First-principles data

Q: What does DFT-LDA give for a neutral O interstitial in CaZrO3 (P3m1) (under +2% of biaxial strain in the (0001) plane (on the ordered crystal's own axes), 30-atom cell, from the pure elements)?
A: The ΔEf is -0.2 eV.

Q: What does GGA-PBEsol give for the (100) surface plane of orthorhombic Al2 Ga1 P3 (Imm2) (3.9 Å slab)?
A: The E_surf is 0.8 J/m².

Task: estimate the GGA-PBEsol result for Pb_In (next to 1 In and 3 Se) in a sheet of ordered In0.75Ga0.25Se0.75S0.25 (with 16.7% lead) (remark: doubtful).
Answer: work function Φ 4.6 eV

Q: What does revPBE+D3(BJ) give for V_Sn[0] (site 5 of 5) in monoclinic ordered Si0.5Sn0.5 (Cm) (30-atom simulation cell, Sn-rich chemical potentials)?
A: The ΔEf is 0.2 eV.

Q: What does PET-OMat-S (machine-learned potential) give for monoclinic ordered BeZn2TeS0.5Se1.5 (Cm)?
A: The S-wave velocity of the polycrystalline material is 2.425 km s⁻¹ and the Debye temperature ΘD from the average sound velocity is 283.6 K.

Q: What does PW91 give for Bi_Mg in trigonal Fe1 H8 Mg2 Sr1 (P-3m1) (1/6 substitution) (remark: doubtful: it includes the strain energy of another functional's geometry)?
A: The ΔE_sub is 3.9 eV.

Task: estimate the DFT-LDA result for a 2D slab of α-GeSe (1-layer).
Answer: EA 3.6 eV
As measured, GeSe (Pnma) has an electron affinity of 4.27 eV (ionisation energy less the band gap).

Task: estimate the PET-OMat-S (machine-learned potential) result for orthorhombic Ge2 Ni1 Pd1 (Pmn2_1).
Answer: VRH shear modulus G 43.08 GPa, VRH-averaged elastic modulus E 115.7 GPa, Poisson's ratio νH in the Hill approximation 0.342, polycrystalline longitudinal elastic wave velocity vl 4.606 km s⁻¹, S-wave velocity of the polycrystalline material 2.256 km s⁻¹ and Debye temperature ΘD from the average sound velocity 304.4 K

Q: What does GGA-PBEsol give for monoclinic ordered AlP0.2Sb0.6As0.2 (Cm)?
A: The ΔEf is -0.2 eV atom⁻¹.

Task: estimate the optB88-vdW result for Sb substituting for Ge in GeSi4C5 (I-4) (1 in 4) (remark: doubtful: it includes the strain energy of another functional's geometry).
Answer: ΔE_sub 3.0 eV

Task: estimate the AM05 result for the (001) surface plane of baddeleyite-type TaNO (5.1 Å slab).
Answer: E_vac − E_VBM 6.6 eV

Task: estimate the PBEsol+U result for trigonal Cr1 Mo3 N4 (P-3m1).
Answer: DOS within ~0.4 eV of EF 0.411 states/eV per atom

Task: estimate the GGA-PBE result for C_P (site 2 of 3) in a sheet of P1 Si1 (1/18 substitution).
Answer: work function Φ 5.2 eV

Q: What does r2SCAN meta-GGA give for Cl_O (site 4 of 4) in monoclinic Lu1 O7 Sc1 Si2 (C2) (1/21 substitution)?
A: The net μ_spin per cell is 1 Bohr magnetons and the maximum local spin moment is 0.447 Bohr magnetons.

Task: estimate the HSE06@PBE result for the (010) surface plane of orthorhombic Al1 In2 P3 (Imm2) (12.2 Å slab).
Answer: EA 3.8 eV

Task: estimate the GGA-PBE result for the (100) surface plane of monoclinic Ti1 W1 (P2_1/m) (8.2 Å slab).
Answer: DOS within ~0.2 eV of EF 1.261 states/eV per atom

Q: What does GGA-PBEsol give for the (010) surface plane of orthorhombic O4 Si1 Ti1 (Pmc2_1) (15.3 Å slab)?
A: The EA is 3.4 eV.

Task: estimate the GGA-PBE result for the (111) surface plane of L12 TiCo3 (4.1 Å slab).
Answer: DOS within ~0.2 eV of EF 1.153 states/eV per atom, electron spin polarization in an energy window around EF -49.58 % and maximum local spin moment 1.189 Bohr magnetons

Q: What does MACE-MPA-0 (machine-learned potential) give for Hf substituting for Y in YScIn2N4 (Pmmm) (1 in 4)?
A: The ΔE_sub is -0.5 eV.

Task: estimate the rSCAN result for the (110) surface of CsCl-type CsI (Pm-3m) (19.1 Å film).
Answer: EA 1.1 eV
When CsI (Pm-3m) is measured, the electron affinity is 0.1 eV.

Task: estimate the r2SCAN meta-GGA result for rhombohedral I1 O3 Rb1 (R3m).
Answer: V/N 19 Å³ per atom
Measurements on I1 O3 Rb1 (Pm-3m) find a volume of 18.47 Å³/atom (diffraction).

Task: estimate the vdW-DF-cx result for the (010) surface of monoclinic HfO2 (P21/c) (10.3 Å film) (remark: doubtful: it includes the strain energy of another functional's geometry).
Answer: E_surf 3.0 J/m²

Q: What does PBE+D3(BJ) give for CdI2-type MgI2?
A: The ΔEf is -1.4 eV atom⁻¹.
In experiments on it, the formation enthalpy is -86.8 kcal/mol (298 K).

Q: What does r2SCAN meta-GGA give for the (110) surface plane of orthorhombic ordered Ge0.5Si0.5O2 (C222_1) (5.0 Å slab)?
A: The EA is 3.7 eV.

Task: estimate the GGA-PBE result for a (110) film of LiRuGa2 (about 11 Å thick).
Answer: a-axis lattice constant 4.292 angstrom, lattice parameter b 6.070 angstrom, mean nearest-neighbour distance 2.578 angstrom and thickness between the outermost atoms 8.965 angstrom

Q: What does GGA-PBE give for a 2D slab of monoclinic Hf1 Te4 V1 (P2/m) (2L)?
A: The magnetization M is 0.2 μB per atom.

Q: What does GGA-PBE give for tetragonal Ag1 Cu1 Ni4 Sn2 (P4/mmm)?
A: The DOS within ~0.4 eV of EF is 0.582 states/eV per atom.

Task: estimate the r2SCAN meta-GGA result for V_Si[0] in β-Si3N4 (42-atom simulation cell, N-rich chemical potentials).
Answer: ΔEf 9.2 eV

Q: What does TPSS give for hexagonal C1 Si5 (P-6m2)?
A: The DOS within ~0.4 eV of EF is 0.115 states/eV per atom.

Q: What does GGA-PBE give for ScMnAu4 (C2/m)?
A: The ΔEf is -0.5 eV atom⁻¹.

Task: estimate the optB86b-vdW result for a 2D slab of rhombohedral MoS2 (2L) (remark: doubtful).
Answer: EA 4.4 eV
In the lab, MoS2 (P63/mmc) shows an electron affinity of 4 eV.

Q: What does PET-OMat-S (machine-learned potential) give for the (100) surface plane of tetragonal Ce1 Ge1 Ni2 Si1 (I4mm) (8.2 Å slab)?
A: The E_surf is 1.4 J/m².